DFT results

At the r2SCAN level, WSb2O6 (P21, #4) shows a W RMS displacement per axis at 298 K of 0.071 Å, a Sb RMS displacement per axis at 298 K of 0.093 Å and an O RMS displacement per axis at 298 K of 0.100 Å. According to r2SCAN, CdZnGe2P4 (I-4, #82) has an average second-order on-site IFC of Cd atoms of 112 N/m, an average second-order on-site IFC of Zn atoms of 102 N/m, an average second-order on-site IFC of Ge atoms of 208 N/m and an average second-order on-site IFC of P atoms of 185 N/m. At the HSE06 + SOC level, negative charge carriers (e⁻) in Au2SbS2 (C2/m, #12) shows a Seebeck coefficient α for a doping density of 1e+18/cm³ at 900 K of -581 μV K⁻¹, a Seebeck coefficient α for a doping density of 1e+19/cm³ at 900 K of -387 μV K⁻¹, a Seebeck coefficient α for a doping density of 1e+20/cm³ at 900 K of -191 μV K⁻¹ and a Seebeck coefficient α for a doping density of 1e+21/cm³ at 900 K of -50 μV K⁻¹. According to r2SCAN, Ba3Y2Cu2PtO10 (C2/m, #12) has a Ba RMS displacement per axis at 298 K of 0.087 Å, an Y RMS displacement per axis at 298 K of 0.066 Å, a Cu RMS displacement per axis at 298 K of 0.073 Å, a Pt RMS displacement per axis at 298 K of 0.057 Å and an O RMS displacement per axis at 298 K of 0.087 Å. According to HSE06 + SOC, p-type carriers in BaTiO3 (barium titanium oxide) (C2221, #20) has a Seebeck coefficient α for a doping density of 1e+18/cm³ at 900 K of 810 μV K⁻¹, a Seebeck coefficient α for a doping density of 1e+19/cm³ at 900 K of 612 μV K⁻¹, a Seebeck coefficient α for a doping density of 1e+20/cm³ at 900 K of 415 μV K⁻¹ and a Seebeck coefficient α for a doping density of 1e+21/cm³ at 900 K of 229 μV K⁻¹. At the r2SCAN level, Zr2B (R-3m, #166) shows a relative increase in electrical resistivity with temperature at room temperature of 0.37 % per K, a ρ(77 K) of 6.8 μΩ·cm, an electrical resistivity ρ at room temperature of a 8 nm wire oriented along the most favourable of the three axes of 46 μΩ·cm, a current-weighted electron mean free path at room temperature of 4.3 nm, a transport relaxation time τtr (Drude model, 300 K) of 8.4 fs and an electronic thermal conductivity LσT at room temperature (Wiedemann–Franz) of 17 W/(m·K). According to r2SCAN, K2Cd2O3 (P21/c, #14) has a volume per atom of 18.2 Å3/atom. Experimentally, K2Cd2O3 (P21/c) has a volume of 18.24 Å³/atom (diffraction). According to r²SCAN+rVV10 and r²SCAN, La6MgGe2Se14 (P3) has a wavenumber of the most intense infrared band of 167 cm-1, an absolute infrared intensity of the most intense band of 1398 km/mol, a total intensity of the IR-active modes of 6559 km/mol and a frequency of the highest polar LO mode of 310 cm-1.